compound	space group	lab value	functional	V/N [A^3/atom]
Co3Bi	P-3	-	r2SCAN+rVV10	16.9
SrC3	C2/m	-	r2SCAN+rVV10	15.3
corundum (Al2O3)	-	volume = 8.50 Å³/atom (diffraction)	r2SCAN+rVV10	8.5
Ni2NbSi	Cm	-	r²SCAN	12.6
CoWO3(CO3)	P21/c	-	r2SCAN+U+rVV10	10.4
La2VO5	I41/amd	-	r2SCAN+U	18.1
Ta5W2Fe6	R-3m	-	r²SCAN	14.5
Ti2VTeSe4	P-1	-	r2SCAN+rVV10	22.2
Be2AlP5	I-4	-	LAK	17.2
Ni3Mo2N4	R-3m	-	r²SCAN	9.7
Co3In3P4	Cmc21	-	r2SCAN+rVV10	16.4
Bi2CoMnO6	C2/c	-	r2SCAN+U	11.9
Bi2WTe5	P21/m	-	r2SCAN+rVV10	32.5
ScNiZn3Bi4	Pm	-	r2SCAN+rVV10	22.8
PdRuMoO6	P-1	-	r²SCAN	11.2
ZnGe2P2	P-3m1	-	r2SCAN+rVV10	18.0
VMo	Pm-3m	-	GGA-PBEsol	14.0
CaAl2C2	P-3m1	-	r²SCAN	13.0
Cu3Fe8AlO16	P-4m2	-	r2SCAN+U	10.7
SnMoN	P-1	-	r2SCAN+rVV10	19.4
TiTaO4	I41md	-	r2SCAN+U	11.4
YSc3Te6	Fdd2	-	r2SCAN+rVV10	30.8
BaSrLa4Re8O24	Pm	-	HSE	13.0
NbPdZn2	P4mm	-	r²SCAN	15.0